{"formula": "Sm2Mn17C2", "sg": "C2/m, no. 12", "xc": "DFT (PBE)", "lattice constant a [Å]": 9.565, "lattice constant b [Å]": 8.665, "lattice constant c [Å]": 6.439, "β of the conventional cell [°]": 98.20}
{"formula": "RbCuMnS2", "sg": "I-4m2", "xc": "DFT (PBE)", "lattice constant a [Å]": 4.000, "lattice constant c [Å]": 13.84, "density [g/cm³]": 4.022, "mean distance to the nearest neighbour [Å]": 2.643, "shortest distance from S to its first shell of neighbours [Å]": 2.425, "longest distance from S to its first shell of neighbours [Å]": 2.425}
{"formula": "TiNi3Al2", "sg": "P-3m1, no. 164", "xc": "DFT (PBEsol)", "lattice constant a [Å]": 4.095, "lattice constant c [Å]": 5.021, "density [g/cm³]": 6.330, "mean distance to the nearest neighbour [Å]": 2.494}
{"formula": "ordered AlP0.5Sb0.5", "sg": "R3m, no. 160", "case": "-2% strain applied along the [0001] axis", "xc": "DFT (PBE)", "lattice constant a [Å]": 4.159, "lattice constant c [Å]": 19.99, "density [g/cm³]": 3.439, "mean distance to the nearest neighbour [Å]": 2.455, "shortest distance from Sb to its first shell of neighbours [Å]": 2.602, "longest distance from Sb to its first shell of neighbours [Å]": 2.649}
{"formula": "Cs2ZnBr4 (cesium tetrabromozincate)", "sg": "Pnma, no. 62", "experiment": "a = 10.196, b = 7.77, c = 13.517 Å (diffraction, on the paper's own axes)", "xc": "r2SCAN meta-GGA", "lattice constant a [Å]": 10.30, "lattice constant b [Å]": 7.745, "lattice constant c [Å]": 13.54, "density [g/cm³]": 4.001, "mean distance to the nearest neighbour [Å]": 2.777, "shortest distance from Zn to its first shell of neighbours [Å]": 2.403}
{"formula": "Ta3N5 (tantalum(V) nitride)", "sg": "Cmcm, no. 63", "experiment": "a = 3.886, b = 10.212, c = 10.262 Å (diffraction, on the paper's own axes), density = 9.85 g/cm³", "xc": "DFT (PBEsol)", "lattice constant a [Å]": 3.883, "lattice constant b [Å]": 10.22, "lattice constant c [Å]": 10.24, "density [g/cm³]": 10.01, "mean distance to the nearest neighbour [Å]": 1.996}
{"formula": "HfWO5", "sg": "I4mm, no. 107", "xc": "DFT (PBE)", "lattice constant a [Å]": 5.331, "lattice constant c [Å]": 9.687, "density [g/cm³]": 5.335, "mean distance to the nearest neighbour [Å]": 1.880, "shortest distance from O to its first shell of neighbours [Å]": 1.827, "longest distance from O to its first shell of neighbours [Å]": 2.028}
{"formula": "ordered Mg0.25Zn0.75O", "sg": "P3m1, no. 156", "xc": "DFT (PBEsol)", "lattice constant a [Å]": 3.251, "lattice constant c [Å]": 10.37, "density [g/cm³]": 4.978, "mean distance to the nearest neighbour [Å]": 1.973, "shortest distance from Mg to its first shell of neighbours [Å]": 1.962, "longest distance from Mg to its first shell of neighbours [Å]": 1.985}